Task: estimate the PBEsol result for Rb6Cl5Br in Cmmm.
Answer: theoretical smallest direct gap 4.417 eV

Q: What does PBE give for ordered Si0.5Ge0.5 in Pmma (under biaxial strain of -1% in the (001) plane) (remark: without LO-TO splitting)?
A: The highest optical phonon frequency at Γ is 474 cm-1.
As measured, Si0.5Ge0.5 (diamond-type random alloy, Fd-3m) has a highest zone-centre phonon of 490 cm⁻¹ (film, 300 K, Raman scattering).

Task: estimate the PBE result for La2LuAl3Se9 in Cmmm (at a pressure of 6 GPa) (remark: doubtful).
Answer: electronic density of states near the Fermi level (within about 0.4 eV) 0.142 states/eV per atom

Task: estimate the MACE-MPA-0 (machine-learned potential) result for Hf5NbC6 in C2/m (under biaxial strain of -2% in the (001) plane).
Answer: cell volume per atom 12.0 Å^3/atom

Task: estimate the PBE result for HfZrTi2O8 in Pm.
Answer: cell volume per atom 11.8 Å^3/atom

Task: estimate the PBE result for SnSi4C5 in I-4m2 (at 5 GPa).
Answer: theoretical smallest direct gap 1.206 eV

Task: estimate the LDA result for a two-dimensional crystal of TaTeSe.
Answer: lowest zone-center optical phonon frequency (negative if imaginary) 110.0 cm-1

Q: What does HSE06 give for CaCdCo4O8 in F-43m (at 10 GPa)?
A: The theoretical electronic band gap is 3.77 eV.

Q: What does r2SCAN give for MnAl in Pm-3m (sheared by +3% between the [110] and [001] axes)?
A: The net magnetic moment μ is 1.65 μB/atom.

Task: estimate the PBE result for wurtzite AlSb (under biaxial strain of +1.2% in the (11-20) plane).
Answer: cell volume per atom 30.8 Å^3/atom
In experiments on unstrained AlSb (F-43m), the volume is 28.86 Å³/atom (diffraction).

Task: estimate the PBEsol result for Hf2Zr3O10 in I4/mmm (+2% biaxial strain in the (001) plane, other dimensions held).
Answer: conduction-band effective mass 0.83 m₀

Q: What does PBEsol give for CuAlC2O6 in R-3 (+0.75% biaxial strain in the (0001) plane) (remark: without LO-TO splitting)?
A: The highest optical phonon frequency at Γ is 1407 cm-1.

Task: estimate the PBE result for SrTiO3 in P63/mmc (under biaxial strain of +1.2% in the (0001) plane).
Answer: cell volume per atom 12.9 Å^3/atom
Experimentally, unstrained SrTiO3 (Pm-3m) has a volume of 11.91 Å³/atom (diffraction).

Q: What does MACE-MPA-0 (machine-learned potential) give for CdHgZnS3 in P3m1?
A: The elastic modulus C44 is 15.34 GPa, the Poisson's ratio (Voigt–Reuss–Hill average) is 0.348, the longitudinal wave velocity of the polycrystalline aggregate is 3.815 km/s, the aggregate shear-wave velocity VS is 1.840 km/s and the θD from elastic constants is 212.1 K.

Q: What does RPBE give for FeNi2 in Cmmm?
A: The electronic density of states near the Fermi level (within about 0.2 eV) is 0.823 states/eV per atom, the spin polarisation in the vicinity of the Fermi level is -62.34 % and the largest on-site spin moment is 2.813 μ_B.

Task: estimate the PBE+D3(BJ) result for In5GaPBi5 in Pmm2.
Answer: E_form 0.04 eV atom⁻¹

Task: estimate the PBE result for sinoite (Si2N2O).
Answer: theoretical electronic band gap 5.31 eV

Task: estimate the TPSS result for rutile TiO2 in P42/mnm.
Answer: E_form -3.05 eV atom⁻¹
In the lab, TiO2 (P42/mnm) shows a formation enthalpy of -912.7 kJ/mol (rutile, 298 K).

Q: What does LDA give for Al2B4N3P3 in Amm2?
A: The theoretical smallest direct gap is 1.235 eV.

Q: What does PBEsol give for Co2Pt2SiGe in P3m1?
A: The cell volume per atom is 13.4 Å^3/atom.

Task: estimate the PET-OMAD-S (machine-learned potential) result for MoAl2 in I41/amd (+2% biaxial strain in the (001) plane).
Answer: total energy per atom referenced to zero strain 7.540 meV/atom and mean in-plane normal stress in the tension-positive convention 4.012 GPa

Task: estimate the r2SCAN result for In8P7As in Cm (-1% biaxial strain in the (010) plane).
Answer: reciprocal of the direction-averaged inverse hole effective mass 0.161 m₀, total energy per atom referenced to zero strain 2.270 meV/atom and mean in-plane normal stress in the tension-positive convention -1.363 GPa

Task: estimate the PBE result for a two-dimensional crystal of SnZrSe2Te2 (remark: doubtful).
Answer: electronic density of states near the Fermi level (within about 0.2 eV) 0.203 states/eV per atom

Q: What does SevenNet-l3i5 (machine-learned potential) give for NiAu in C2/m?
A: The cell volume per atom is 14.6 Å^3/atom.